formula  space group  case  observed  theory  theoretical smallest direct gap [eV]
WSSe  Cm  -  WSSe (alloy, P63/mmc): optical gap = 1.77 eV (1 layer, micro-photoluminescence peak)  PBE+D3(BJ)  1.390
PtZrS₄  P2/m, no. 10  (100) plane strained biaxially by -4.5%, remaining dimensions unchanged  -  PBE+D3(BJ)  0.492
Al₂NP  P3m1, no. 156  -2% (0001) biaxial strain  -  B3LYP  0.752
wurtzite LiF  P63mc  -2% biaxial strain in the (0001) plane  unstrained LiF (rock salt, Fm-3m): band gap = 13.7 eV (mostly low-temperature values)  GW (G0W0 from PBE)  12.23
SnCdO₂  I4mm, no. 107  -  -  HSE06  1.649
AlGa₃O₆  Cm, no. 8  P = 9 GPa  Al0.5Ga1.5O3 (alloy, monoclinic beta, C2/m): band gap = 5.15 eV (film, XPS energy loss onset)  PBE0@PBE  5.641
Al₂PAs  R3m, no. 160  -  -  LDA  1.977
2H-WS2  P63/mmc  -  smallest direct gap = 2.0 eV (300 K, A exciton transition energy, exciton binding not added)  vdW-DF-cx  1.861